Compound  Symmetry  System  Theory  Average volume per atom [Å^3/atom]  expt.
V$_5$Ni  Cmmm, No. 65  -  r2SCAN  12.8  -
InGaSb4  Cm  -  r2SCAN+rVV10  31.2  -
Si$_{10}$B$_{11}$  P$\bar{1}$, No. 2  spin polarisation off  r2SCAN  13.3  -
Ba$_3$HfSe$_5$  P4/ncc, No. 130  -  r2SCAN  32.5  -
CoGaGe$_2$  R$\bar{3}$m, No. 166  -  r2SCAN  17.7  -
HfMnGe  Pnma  -  r2SCAN  16.5  -
NiMn$_2$O$_6$  Pnnm, No. 58  -  r2SCAN+U  9.0  -
CrTa$_{17}$N$_9$  P1, No. 1  -  r2SCAN  13.2  -
MgMnScO$_4$  Imma, No. 74  -  r2SCAN+U  11.4  -
Ti$_2$O$_3$  I$\bar{4}$2d, No. 122  -  r2SCAN+U  11.2  Ti2O3 (R-3c): volume 10.44 Å³/atom (diffraction)
stannite Cu2HgSiTe4  I-42m  -  r2SCAN+rVV10  27.5  -
W$_2$O$_5$  Cmcm, No. 63  -  r2SCAN+U  16.8  -